DFT results

We ran GGA-PBEsol on Sn on the Al site (SnAl) in AlAsB2P2 (No. 44) (1 in 5) and found that its lattice constant a is 3.425 Å, its lattice constant b is 3.453 Å, its lattice constant c is 15.32 Å, its mean distance from the doped site to its 4 nearest neighbours is 2.485 Å and its change in volume per atom is 1.286 %.
When 2H-Se2W (No. 194) is calculated with PBE+D3(BJ), the lattice constant a is 3.278 Å and the lattice constant c is 12.78 Å. When Se2W (P63/mmc) is measured, a = 3.282, c = 12.937 Å (2H).
We ran PBE+D3(BJ) on Janus PtSSe (P3m1) and found that its lattice constant a is 3.677 Å and its lattice constant c is 4.708 Å.
We ran r²SCAN on S on the N site (SN) (site 7 of 8) in Ge3N8Si2Sn (No. 6) (1 in 16) and found that its lattice constant a is 8.046 Å, its lattice constant b is 3.134 Å, its lattice constant c is 7.985 Å, its mean distance from the doped site to its 3 nearest neighbours is 2.287 Å and its change in volume per atom is 4.478 %.
We ran GGA-PBE on TaW (No. 65) and found that its lattice constant a is 3.240 Å, its lattice constant b is 4.628 Å, its lattice constant c is 4.541 Å, its density is 17.79 g/cm³, its mean distance to the nearest neighbour is 2.789 Å and its shortest distance between two atoms is 2.789 Å.
We ran GGA-PBEsol on Al on the Ge site (AlGe) (next to 1 Au, 3 Pt and 6 Zn) in AuGe2PtZn2 (No. 160) (1 in 8) and found that its lattice constant a is 4.202 Å, its lattice constant c is 20.98 Å, its mean distance from the doped site to its 10 nearest neighbours is 2.801 Å and its change in volume per atom is -0.469 %.
When SiGe (Cm) (under -1% of biaxial strain in the (10-10) plane ({211} on the underlying cubic axes)) is calculated with GGA-PBEsol, the lattice constant a is 6.821 Å, the lattice constant b is 3.892 Å and the lattice constant c is 9.521 Å.
We ran GGA-PBEsol on Ga4SeS3 (Pm) and found that its lattice constant a is 5.312 Å, its lattice constant b is 3.675 Å and its lattice constant c is 9.339 Å.
When C on the N site (CN) in rock-salt InN (No. 225) (1 in 16) is calculated with r²SCAN, the lattice constant a is 4.672 Å, the mean distance from the doped site to its 6 nearest neighbours is 2.332 Å and the change in volume per atom is 0.636 %.
When IrTe2 (Pa-3) is calculated with GGA-PBE, the lattice constant a is 6.541 Å. Experiment gives it a = 6.432 Å (powder).
When Te on the Cl site (TeCl) (site 2 of 3) in BrCl5Li6 (No. 10) (1 in 10) is calculated with GGA-PBEsol, the lattice constant a is 6.286 Å, the lattice constant b is 3.667 Å, the lattice constant c is 9.199 Å, the mean distance from the doped site to its 6 nearest neighbours is 2.751 Å and the change in volume per atom is 5.064 %.
We ran GGA-PBEsol on KCd4P3 (R-3m) (under -3% of biaxial strain in the (0001) plane) and found that its lattice constant a is 4.199 Å and its lattice constant c is 35.92 Å. When unstrained KCd4P3 (R-3m) is measured, a = 4.353, c = 35.381 Å (200 K, diffraction).
We ran GGA-PBEsol on NiPdSi2 (No. 31) and found that its lattice constant a is 3.391 Å, its lattice constant b is 5.363 Å, its lattice constant c is 5.825 Å, its density is 6.936 g/cm³, its mean distance to the nearest neighbour is 2.332 Å and its shortest distance between two atoms is 2.330 Å.
When Cs2F6Ti (No. 164) is calculated with GGA-PBEsol (remark: doubtful), the lattice constant a is 6.150 Å and the lattice constant c is 4.997 Å. As measured, Cs2F6Ti (P-3m1) has a = 6.213, c = 5.004 Å (295 K, diffraction).
When Al substituting for Si in WSiC2 (P63mc) (1 in 8) is calculated with GGA-PBEsol, the lattice constant a is 3.112 Å, the lattice constant c is 11.13 Å, the mean distance from the doped site to its 4 nearest neighbours is 2.004 Å and the change in volume per atom is 0.909 %.
We ran GGA-PBE on Ge on the Sn site (GeSn) in Au5Sn (No. 155) (1 in 4) and found that its lattice constant a is 5.144 Å, its lattice constant c is 14.81 Å, its mean distance from the doped site to its 12 nearest neighbours is 2.958 Å and its change in volume per atom is -1.016 %.
We ran rev-vdW-DF2 on HfSnS4 (C2/m) and found that its lattice constant a is 13.25 Å, its lattice constant b is 3.642 Å, its lattice constant c is 6.387 Å, its density is 5.170 g/cm³, its mean distance to the nearest neighbour is 2.557 Å and its β of the conventional cell is 117.5 °.
When Zr substituting for La (15-fold site) in LaSi (Cmcm) (25% Zr) is calculated with GGA-PBE, the lattice constant a is 4.296 Å, the lattice constant b is 13.59 Å, the lattice constant c is 6.514 Å, the mean distance from the doped site to its 15 nearest neighbours is 3.334 Å and the change in volume per atom is -7.240 %.
We ran GGA-PBE on Al3GaN2P2 (No. 6) and found that its lattice constant a is 5.709 Å, its lattice constant b is 3.492 Å and its lattice constant c is 6.102 Å.
When P on the S site (PS) in Mg2SSe3Zn2 (No. 156) (1 in 4) is calculated with r²SCAN, the lattice constant a is 4.051 Å, the lattice constant c is 13.36 Å, the mean distance from the doped site to its 4 nearest neighbours is 2.454 Å and the change in volume per atom is 0.620 %.
When PtTe2 (P-3m1) is calculated with GGA-PBE, the lattice constant a is 4.086 Å and the lattice constant c is 5.370 Å. When it is measured, a = 4.026, c = 5.223 Å (trigonal 1T, single crystal, single-crystal X-ray diffraction).
We ran LDA on NiAs-type BiPt and found that its lattice constant a is 4.337 Å and its lattice constant c is 5.465 Å. In experiments on it, a = 4.314, c = 5.493 Å (295 K, powder X-ray diffraction).
We ran GGA-PBEsol on BSnTi2 (No. 194) and found that its lattice constant a is 3.223 Å and its lattice constant c is 13.85 Å.
We ran GGA-PBE on Ta substituting for Mo (site 1 of 2) in Nb2W3Mo2 (Fmm2) (12.5% Ta) and found that its lattice constant a is 3.200 Å, its lattice constant b is 4.546 Å, its lattice constant c is 31.98 Å, its mean distance from the doped site to its 8 nearest neighbours is 2.770 Å and its change in volume per atom is 0.428 %.
When NTa (No. 164) is calculated with r²SCAN, the lattice constant a is 2.907 Å and the lattice constant c is 5.901 Å.
When O4TaTi (No. 65) is calculated with GGA-PBEsol, the lattice constant a is 6.619 Å, the lattice constant b is 6.748 Å, the lattice constant c is 2.983 Å, the density is 7.299 g/cm³, the mean distance to the nearest neighbour is 1.997 Å and the mean distance from Ta to its 6 nearest neighbours is 2.012 Å.
When Mo2Pt3Au3 (P4mm) is calculated with GGA-PBE, the lattice constant a is 3.993 Å, the lattice constant c is 8.265 Å, the density is 17.23 g/cm³, the mean distance to the nearest neighbour is 2.790 Å and the mean distance from Mo to its 12 nearest neighbours is 2.858 Å.
When SnGeSSe3 (P3m1) is calculated with PBE+D3(BJ), the lattice constant a is 3.681 Å and the lattice constant c is 11.85 Å.
When Nb3O8W (No. 12) is calculated with GGA-PBEsol, the lattice constant a is 9.891 Å, the lattice constant b is 5.640 Å, the lattice constant c is 4.939 Å, the density is 7.117 g/cm³, the mean distance to the nearest neighbour is 1.999 Å and the β of the conventional cell is 90.21 °.
We ran PBE+D3(BJ) on P on the Se site (PSe) (site 1 of 3) in Hf2Se6Sn (No. 164) (1 in 24) and found that its lattice constant a is 3.756 Å, its lattice constant c is 18.03 Å, its mean distance from the doped site to its 3 nearest neighbours is 2.551 Å and its change in volume per atom is -1.581 %.
We ran GGA-PBE on B1 CdO and found that its lattice constant a is 4.779 Å, its density is 7.813 g/cm³, its mean distance to the nearest neighbour is 2.390 Å and its shortest distance between two atoms is 2.390 Å. When it is measured, a = 4.69 Å and the density is 8.15 g/cm³ (rock-salt).
We ran r²SCAN on Al on the Ga site (AlGa) in Ga2LaPt3 (No. 191) (16.7% Al) and found that its lattice constant a is 5.631 Å, its lattice constant c is 3.994 Å, its mean distance from the doped site to its 6 nearest neighbours is 2.553 Å and its change in volume per atom is -0.137 %.